Calculated properties

[DFT-r2SCAN] Mg2IrAg (F-43m, no. 216): mass density = 8.77 g/cm3, decomposition energy ΔEd (compound minus competing phases) = 214 meV per atom, cohesive energy (E_coh) = 3.45 eV/atom, density of states at the Fermi energy = 0.33 per eV per atom
[r2SCAN+rVV10] Cs2Pd3SnSe6 (R-3m, no. 166): ΔHf = -0.78 eV/atom
[DFT-PBEsol] ReBe3 (Pm-3m, no. 221): incompressibility = 199 GPa
[r2SCAN+rVV10] CuC5O2N2H3Br (Pmc21): volume = 11.9 Å3/atom; vs experiment: volume = 12.54 Å³/atom (293 K, diffraction)
[DFT-r2SCAN] YZrB4 (P6/mmm): volume = 11.1 Å3/atom
[phonons at Γ and the response to a field (r2SCAN+U)] Cu2ZnO4 (I4_1/amd, no. 141): zero-frequency dielectric constant ε(0) given to AMSET = 10.8, effective polar phonon frequency in energy units = 48 meV
[DFT-r2SCAN] rhombohedral BaTiO3 (R3m): high-frequency dielectric constant ε∞ (r2SCAN) = 5.23; vs experiment: BaTiO3 (P4mm): electronic permittivity = 5.8 (from n squared)
[r2SCAN+rVV10] yttrium tritelluride (I4_1/amd, no. 141): spin polarization P of the electric current (P < 0 for minority spin) = 0.00 %, Fermi velocity (RMS average) = 14.86 10⁵ m/s, smallest principal value of the plasma frequency tensor = 0.54 eV, resistivity–MFP product = 20.7 10⁻¹⁶ Ω m², product of bulk resistivity and mean free path along the most favourable axis = 13.8 10⁻¹⁶ Ω m², Drude plasma frequency for E ∥ a = 7.33 eV